Computed values

crystal, space group, method, volume per atom [Å³ per atom], measured
monoclinic Ga4SbAs3, #8, r2SCAN+D3(BJ)-ATM, 23.9, -
monoclinic Al3GaS2Se4, #8, r2SCAN, 27.4, -
TaRu, Cmmm, r2SCAN, 15.7, TaRu (P4/mmm): volume = 15.37 Å³/atom (diffraction)
NiCu, I41/amd, BLYP, 11.8, -